- RuRh3 [P4/mmm]: r²SCAN room-temperature resistivity 7.7 μΩ·cm
- tantalum pentoxide (Ta2O5) [Cmmm, no. 65], [100], [010] shear strain component = +3.6%: HSE06+BSE (remark: doubtful: the reference from which the result counts may be unsound) binding energy of the first direct exciton 0.537 eV
- Na2LaScSeS3 [Pm, no. 6], ε_biax = +2% in the (010) plane, all other strains zero: WC strain energy Es 5.936 meV atom⁻¹, half-trace of the in-plane stress tensor (compression negative) 1.937 GPa
- AlGa3AsSb3 [Pmm2]: HSE calculated electronic band gap 0.84 eV
- Ga4As3Bi [P-43m, no. 215]: PET-OMAD-S (machine-learned potential) volume 24.8 A^3/atom
- lithium indium oxide (LiInO2) [R-3m, no. 166]: GGA-PBEsol softest optical mode frequency at q = 0 (negative if unstable) 116.7 cm⁻¹, mean high-frequency relative permittivity 4.153, n∞ (orientational average) 2.038, optical birefringence (extraordinary minus ordinary) -0.181
- W2IrNi [P4/mmm]: GGA-PBEsol room-temperature resistivity 11.9 μΩ·cm
- Mg2CdZnO4 [I-42m, no. 121]: GGA-PBEsol harmonic average of the effective mass of holes over crystal directions 0.693 m₀, G_VRH 35.18 GPa, aggregate Young's modulus Y (VRH) 96.21 GPa, elastic stiffness coefficient c11 148.5 GPa, elastic stiffness coefficient c12 110.5 GPa
- GaP [P42/mnm]: r²SCAN softest optical mode frequency at q = 0 (negative if unstable) 31.66 cm⁻¹, average lattice thermal conductivity at 300 K 51.72 W/(m·K), phonon thermal conductivity perpendicular to the c-axis at 300 K 44.89 W/(m·K), c-axis lattice thermal conductivity at 300 K 65.39 W/(m·K), average lattice thermal conductivity of the isotopically pure crystal at 300 K 54.02 W/(m·K); vs measured: GaP (F-43m): thermal conductivity = 1.09 W/(cm K) (290 K, transient method), thermal conductivity = 110 W/(m K) (300 K); GaP (cubic, F-43m): thermal conductivity = 0.77 W/(cm K) (300 K)
- wolframite-type ScTaO4 [P2/c], +1.5% biaxial strain in the (010) plane, other dimensions held: HSE calculated electronic band gap 5.64 eV
- Rb4SeTe [R-3m]: PET-OMat-S+D3(BJ) (machine-learned potential) G_VRH 5.83 GPa, aggregate Young's modulus Y (VRH) 15.35 GPa, elastic stiffness coefficient c11 21.17 GPa, elastic stiffness coefficient c12 9.97 GPa, elastic stiffness coefficient c13 10.53 GPa, elastic stiffness coefficient c33 21.16 GPa
- Ta5Cu [C2/m, no. 12]: BEEF-vdW D(E) averaged from about 0.2 eV below to about 0.2 eV above EF 0.869 states/eV per atom
- Al5P2As3 [I-4m2, no. 119]: PET-MAD-S 1.6 (machine-learned potential) volume 21.9 A^3/atom
- Bi3SbS4Br4 [P1, no. 1]: SevenNet-0+D3(BJ) (machine-learned potential) volume 27.0 A^3/atom
- YAgSe2 [P-3m1, no. 164]: HSE (remark: without LO-TO splitting) highest Γ-point phonon frequency 209 cm⁻¹
- rock-salt cadmium oxide, -2.25% (110) biaxial strain: optB88-vdW D(E) averaged from about 0.2 eV below to about 0.2 eV above EF 0.196 states/eV per atom, mean Fermi speed 2.165 10⁵ m/s, strain energy Es 8.794 meV atom⁻¹, half-trace of the in-plane stress tensor (compression negative) -4.493 GPa